DFT (r2SCAN) run on Pt-Ag-Sn compound PtAg₂₄Sn₇ in Imm2, No. 44, dilute Pt impurity (remark: with the Pt on Ag) finished: dopant heat of solution ΔH_sol = -0.56 eV, dissolution energy per dopant atom at saturation = 0.76 eV, ΔV per solute atom = -3.6 Å^3, dopant–vacancy binding energy = 0.13 eV
DFT (r2SCAN) run on Co-Ga compound Co₄Ga₁₃ in C2/m, No. 12 finished: total magnetic moment per atom = 0.0 Bohr magnetons per atom
DFT (r2SCAN) run on sodium neodymium oxide (NaNdO₂) in R3̄m, No. 166, (0001) face finished: E_surf = 0.7 J/m²
DFT (r2SCAN) run on Mn-Co-Ga compound MnCo₂Ga₄ in P4/mmm, No. 123 finished: mean energy for a set of vacant lattice sites = 0.49 eV
r²SCAN+U run on manganese tungsten oxide (Mn₃WO₆) in R3̄, No. 148 finished: E_f(V_O) at the surface = 4.24 eV
DFT (r2SCAN) run on Sr-Bi compound Sr₄Bi₃ in I4̄3d, No. 220, (110) face finished: E_surf = 0.6 J/m²
a hybrid's calculation of manganese's light (HSE06 ΔSCF on r²SCAN+U's structure, scaled to measurement) run on Ca₂Ga₂GeO₇ in P2₁, No. 4 finished: Mn²⁺ photoluminescence (PL) energy = 1.848 eV
r²SCAN+rVV10 run on wurtzite-kesterite Cu₂ZnSnS₄ finished: elastic shear modulus = 32 GPa, Young's modulus of elasticity = 84 GPa